DFT results

At the AM05 level, ZrSiS (P4/nmm) (+1.6% uniaxial deformation along [100]) shows a volume of 17 Å³ per atom. In the lab, unstrained ZrSiS (P4/nmm) shows a volume of 16.86 Å³/atom (diffraction).
According to PBEsol, CuAgInSn (P3m1) (+1% biaxial strain in the (10-10) plane) has a volume of 21 Å³ per atom.